Simulation summary

We ran PBEsol on ZnHfS2O in Cc and found that its static ε_r is 34.
We ran PBEsol on NbSi2Ti in #26 and found that its elastic Debye temperature θ_D is 588.3 K.
We ran r²SCAN-L on AgGaSO5 in C2/c and found that its conduction-band effective mass is 0.41 m0.
When Al5As4In2Sb3 in #160 is calculated with PET-MAD-S 1.6 (machine-learned potential), the arithmetic mean of the Voigt and Reuss shear moduli is 29.72 GPa, the VRH-averaged elastic modulus E is 75.87 GPa, the single-crystal elastic constant C11 is 100.2 GPa, the single-crystal elastic constant C12 is 36.09 GPa, the single-crystal elastic constant C13 is 30.81 GPa and the single-crystal elastic constant C33 is 114.1 GPa.
We ran PBEsol on Co2GaMg3 in #123 and found that its shear sound speed (polycrystalline) is 2.717 km s⁻¹ and its elastic Debye temperature θ_D is 366.9 K.
We ran PBEsol on WTi2ZrC4 in R3m and found that its bulk modulus is 286 GPa.
We ran PET-MAD-S 1.6 (machine-learned potential) on AgBaMg in #139 and found that its arithmetic mean of the Voigt and Reuss shear moduli is 12.35 GPa, its VRH-averaged elastic modulus E is 32.12 GPa, its single-crystal elastic constant C11 is 42.57 GPa, its single-crystal elastic constant C12 is 20.56 GPa, its single-crystal elastic constant C13 is 21.79 GPa and its single-crystal elastic constant C33 is 31.10 GPa.
We ran PBEsol on HfN6WZr4 in #156 (remark: doubtful) and found that its room-temperature resistivity is 87 micro-ohm cm.
We ran r2SCAN on GaLaSe2 in #4 (+3% (001) biaxial strain) and found that its strain energy per atom is 16.23 meV/atom and its mean in-plane normal stress in the tension-positive convention is 3.264 GPa.
When IrSbZr in #216 is calculated with HSE06, the calculated minimum direct energy gap is 2.454 eV. Experiment gives it a smallest direct gap of 1.9 eV (powder, diffuse reflectance).
We ran PBEsol on CoMn3Ni4 in #123 (+2.4% axial strain in the [110] direction) (remark: not the ground state) and found that its average DOS within approximately ±0.2 eV of the Fermi level is 1.332 states/eV per atom, its spin polarization near the Fermi level is 12.31 %, its highest spin moment of any atom is 1.783 μB, its strain energy per atom is 3.445 meV/atom and its axial stress under uniaxial loading (tensile positive) is 4.361 GPa.
When F3InZn in #221 is calculated with HSE06, the formation energy from the elements is -2.1 eV per atom.
When Mg2InHf3Ir6 in Immm is calculated with PBEsol, the average DOS within approximately ±0.4 eV of the Fermi level is 0.266 states/eV per atom.
We ran r2SCAN on Al2B3N5 in #44 (-1% (001) biaxial strain) and found that its longest Al–X distance (X = first-shell neighbor) is 1.866 Å and its (001) out-of-plane strain is 0.668 %.
When Cd3Pt2Sr in #191 is calculated with r2SCAN, the average DOS within approximately ±0.2 eV of the Fermi level is 0.370 states/eV per atom, the Drude plasma energy ħω_p averaged over directions is 6.254 eV, the unscreened plasma energy in the basal plane is 5.176 eV, the Drude plasma energy ħω_p along the c axis is 7.984 eV, the (ρλ)_avg over directions is 12.19 10⁻¹⁶ Ω m² and the basal-plane resistivity scaling figure of merit (ρ_0λ) is 16.14 10⁻¹⁶ Ω m².
We ran LDA on Al3Hf2Zn in #166 (remark: doubtful: it includes the strain energy of another functional's geometry) and found that its formation energy from the elements is -0.5 eV per atom.